DFT results

* C11b MoSi₂: vdW-DF2 isotropic shear modulus 152 GPa, isotropic Young's modulus 347 GPa, isotropic Poisson's ratio 0.141, elastic constant C11 330 GPa, elastic constant C12 73.9 GPa, elastic constant C13 61.0 GPa [measured: shear modulus 191 GPa, Young's modulus 407 GPa, Poisson's ratio 0.17 (ceramic), C11 417 GPa, C12 104.2 GPa, C13 83.8 GPa]